DFT results

formula & symmetry & lab value & method & bulk modulus [GPa] \\
\hline
Rb2Li2Mg3H3F7 & Immm & - & r2SCAN+rVV10 & 61 \\
BrI2Li2Rb & Pnma & - & r2SCAN+rVV10 & 12 \\
ordered Mg0.5Cd0.5Sb & P212121 & - & r2SCAN+rVV10 & 46 \\
Cs4FeO6Ru & Amm2 & - & r2SCAN+U & 32 \\
CuGaO6Pt2 & C2/m & - & r2SCAN+U & 79 \\
La3CuAs2Te2 & Fdd2 & - & DFT (r2SCAN) & 57 \\
Be7MgTe8 & P213 & - & r2SCAN+rVV10 & 57 \\
LiLuO2 & P3m1 & - & DFT (r2SCAN) & 103 \\
V2W & Fd-3m & - & DFT (r2SCAN) & 249 \\
cubic BaFeO3 & Pm-3m & bulk modulus 120 GPa (powder X-ray diffraction in a diamond-anvil cell to 50 GPa) & r2SCAN+U & 149 \\
BBe12C5 & P4/mmm & - & DFT (r2SCAN) & 195 \\
Sc12C5S7 & C2/m & - & DFT (r2SCAN) & 127 \\
In4Li2MgPt4Ti4 & P-42m & - & DFT (r2SCAN) & 134 \\
MgCdTeSe & R3m & - & r2SCAN+rVV10 & 45 \\
B2 ScRh & Pm-3m & - & DFT (r2SCAN) & 151 \\
Hg8Na & I4/mmm & - & DFT (r2SCAN) & 22 \\
B2AsP & P-4m2 & - & DFT (r2SCAN) & 155 \\
CuFeSc2 & Fm-3m & - & DFT (r2SCAN) & 88 \\
Br2CdSe2Zn2 & P-4m2 & - & DFT (r2SCAN) & 17 \\
CeHf7O16 & P1 & - & DFT (r2SCAN) & 199 \\
CaPt3Si & P4mm & - & DFT (r2SCAN) & 150 \\
Al3IrNb2 & P63/mmc & - & DFT-PBEsol & 185 \\
GeOs2Si2 & Pbcn & - & DFT (r2SCAN) & 226 \\
beta-BiKP2Se6 & - & - & DFT (r2SCAN) & 15 \\